Calculated properties

HfCrC₂ (P4/mmm, tetragonal) was studied in DFT (r2SCAN) (remark: not the ground state), where its density of states within about 0.2 eV of the Fermi level equals 0.533 states/eV per atom, its mean Fermi velocity equals 2.485 10⁵ m/s, its spin polarisation near the Fermi level equals 83.43 %, its shear modulus (Hill average) equals 119.2 GPa, its Young's modulus (Hill average) equals 304.8 GPa and its elastic constant C11 equals 462.0 GPa.
Ge₂SiC (P3m1, trigonal) was studied in rev-vdW-DF2, where its density of states within about 0.2 eV of the Fermi level equals 0.421 states/eV per atom and its mean Fermi velocity equals 6.135 10⁵ m/s.
Within DFT-PBEsol, Ti₅Al₂C₃ (R3̄m, rhombohedral) ((0001) in-plane biaxial strain of -1.5%) is found to have a density of states within about 0.2 eV of the Fermi level of 0.317 states/eV per atom, an energy relative to the unstrained cell of 7.490 meV/atom and a mean in-plane stress, positive in tension of -6.180 GPa.
niobium dioxide (NbO₂) (Fm3̄m, cubic) (at p = 6 GPa) was studied in DFT-PBE, where its density of states within about 0.2 eV of the Fermi level equals 1.212 states/eV per atom and its mean Fermi velocity equals 1.818 10⁵ m/s.
Within DFT (r2SCAN), SrCoOTe (Cmcm) is found to have a density of states within about 0.2 eV of the Fermi level of 0.398 states/eV per atom and a largest spin moment on one atom of 0.629 μB.
Within DFT (r2SCAN), Fe₂Co₂Ni (C2/m, monoclinic) is found to have a density of states within about 0.2 eV of the Fermi level of 0.654 states/eV per atom, a spin polarisation near the Fermi level of -59.66 % and a largest spin moment on one atom of 2.871 μB.
Within DFT (LDA), an ultrathin sheet of vanadium disulfide (VS₂) is found to have a density of states within about 0.2 eV of the Fermi level of 0.764 states/eV per atom.
NiAs-type chromium antimonide was studied in optB88-vdW, where its density of states within about 0.2 eV of the Fermi level equals 0.584 states/eV per atom, its mean Fermi velocity equals 4.503 10⁵ m/s, its spin polarisation near the Fermi level equals 26.78 % and its largest spin moment on one atom equals 2.832 μB. As measured, it has an ordered moment of 2.7 μB (hexagonal, for Cr, neutron diffraction).
NaGaSeTe (R3m, rhombohedral) (lattice parameters set to InGaSeTe values) was studied in DFT (LDA), where its density of states within about 0.2 eV of the Fermi level equals 0.941 states/eV per atom and its mean Fermi velocity equals 2.850 10⁵ m/s.
Within LDA (VWN), RhAl₂Ni (P3m1, trigonal) is found to have a density of states within about 0.2 eV of the Fermi level of 0.641 states/eV per atom and a mean Fermi velocity of 3.798 10⁵ m/s.
Within DFT-PBE, HfTiWN₃ (P3m1, trigonal) is found to have a density of states within about 0.2 eV of the Fermi level of 0.435 states/eV per atom.
nickel monosilicide (NiSi) (Pmmn, orthorhombic) (-3% uniaxial strain parallel to [001]) was studied in DFT-PBEsol, where its density of states within about 0.2 eV of the Fermi level equals 0.268 states/eV per atom, its mean Fermi velocity equals 5.893 10⁵ m/s, its energy relative to the unstrained cell equals 13.18 meV/atom and its uniaxial stress, positive in tension equals -12.96 GPa.
Within DFT-PBE, dinickel germanide (Ni₂Ge) (P6₃/mmc, hexagonal) is found to have a density of states within about 0.2 eV of the Fermi level of 0.604 states/eV per atom.
DyTiSi (P4/nmm) was studied in revPBE, where its density of states within about 0.2 eV of the Fermi level equals 5.618 states/eV per atom, its spin polarisation near the Fermi level equals -81.22 % and its largest spin moment on one atom equals 4.805 μB. As measured, it has an ordered moment of 9.4 μB (for Dy, give or take 0.3, at 2 K, by neutron diffraction, on a powder).
Within DFT-PBE, an ultrathin sheet of TaVNb₂S₈ (-2.4% in-plane biaxial strain) is found to have a density of states within about 0.2 eV of the Fermi level of 0.574 states/eV per atom, a largest spin moment on one atom of 0.790 μB and a mean in-plane stress, positive in tension of -2.475 N/m.
Zr₅Te₂Se₂ (C2/m, monoclinic) ((100) in-plane biaxial strain of +1%) was studied in DFT (LDA), where its density of states within about 0.2 eV of the Fermi level equals 0.587 states/eV per atom, its energy relative to the unstrained cell equals 1.614 meV/atom and its mean in-plane stress, positive in tension equals 1.196 GPa.
FeB-type titanium monosilicide (Pnma, orthorhombic) ((100) in-plane biaxial strain of +2.4%) was studied in DFT-PBE, where its density of states within about 0.2 eV of the Fermi level equals 0.332 states/eV per atom, its energy relative to the unstrained cell equals 13.32 meV/atom and its mean in-plane stress, positive in tension equals 6.235 GPa.
Within DFT-PBE, Nb2CoInS2 (Pm) (+1.5% biaxial strain in the (001) plane) is found to have a density of states within about 0.2 eV of the Fermi level of 0.521 states/eV per atom, an energy relative to the unstrained cell of 4.287 meV/atom and a mean in-plane stress, positive in tension of 2.893 GPa.
Ni2Si3 (P-3m1) was studied in LAK, where its density of states within about 0.2 eV of the Fermi level equals 0.440 states/eV per atom.
Hf₃NbN₄ (C2/m, monoclinic) ((010) in-plane biaxial strain of +2.4%) was studied in DFT-PBE, where its density of states within about 0.2 eV of the Fermi level equals 0.323 states/eV per atom, its energy relative to the unstrained cell equals 20.16 meV/atom and its mean in-plane stress, positive in tension equals 11.08 GPa.
MnCo₂NiB₂ (Cm, monoclinic) was studied in DFT-PBEsol, where its density of states within about 0.2 eV of the Fermi level equals 1.002 states/eV per atom, its spin polarisation near the Fermi level equals -25.06 % and its largest spin moment on one atom equals 1.846 μB.
Within DFT-PBE, NbW₂Si₆ (Fmmm, orthorhombic) (under uniaxial strain of +2% in the [001] direction, other dimensions fixed) is found to have a density of states within about 0.2 eV of the Fermi level of 0.270 states/eV per atom.
A sheet of HfZrBi2Br2 was studied in rVV10, where its density of states within about 0.2 eV of the Fermi level equals 0.521 states/eV per atom.
Within DFT-PBEsol, LaCd₄ (I4/mmm, tetragonal) (shear strain of +3.6% between the [100] and [001] directions) is found to have a density of states within about 0.2 eV of the Fermi level of 0.733 states/eV per atom, an energy relative to the unstrained cell of 2.715 meV/atom and a shear stress of 1.000 GPa.
FePt (R-3m) was studied in DFT-PBE, where its density of states within about 0.2 eV of the Fermi level equals 0.815 states/eV per atom, its mean Fermi velocity equals 4.250 10⁵ m/s, its spin polarisation near the Fermi level equals -54.95 % and its largest spin moment on one atom equals 2.892 μB. In experiments on FePt (chemically ordered), the ordered moment is 2.8 μB (for Fe, neutron diffraction).
Within DFT-PBEsol, BaSc2ZrS4 (C2/m) (+1.5% biaxial strain in the (001) plane, other dimensions held) is found to have a density of states within about 0.2 eV of the Fermi level of 0.417 states/eV per atom.
Heusler MnNi₂Ge (+3% uniaxial strain parallel to [001]) was studied in DFT (r2SCAN), where its density of states within about 0.2 eV of the Fermi level equals 0.540 states/eV per atom, its mean Fermi velocity equals 4.878 10⁵ m/s, its spin polarisation near the Fermi level equals -24.24 % and its largest spin moment on one atom equals 3.710 μB.
IrRuSi₂ (Pmn2₁, orthorhombic) was studied in DFT-PBE, where its density of states within about 0.2 eV of the Fermi level equals 0.319 states/eV per atom.
iron(II) sulfide (FeS) (P6₃/mmc, hexagonal) was studied in PW91, where its density of states within about 0.2 eV of the Fermi level equals 1.032 states/eV per atom and its mean Fermi velocity equals 2.706 10⁵ m/s.
Within DFT-PBEsol, NbNiAl2 (I-4m2) (+2% uniaxial strain along [100]) is found to have a density of states within about 0.2 eV of the Fermi level of 0.860 states/eV per atom and a mean Fermi velocity of 2.885 10⁵ m/s.
Within DFT-PBEsol, Hf₄N₃ (I4/mmm, tetragonal) is found to have a density of states within about 0.2 eV of the Fermi level of 0.431 states/eV per atom.
Within DFT (r2SCAN), Ge₃Sn (C2/m, monoclinic) is found to have a density of states within about 0.2 eV of the Fermi level of 0.054 states/eV per atom.